DFT results

| crystal | space group | case | functional | remark | result | expt. |
|---|---|---|---|---|---|---|
| ZrTiO4 | P2/c | +2% biaxial strain in the (010) plane, other dimensions held | HSE06 | doubtful: it includes the strain energy of another functional's geometry | energy relative to the unstrained cell 14.23 meV/atom | - |
| tetragonal hafnium dioxide | - | - | PET-OMAD-S (machine-learned potential) | - | volume 10.9 Å³ per atom | HfO2 (P21/c): volume 11.53 Å³/atom (diffraction) |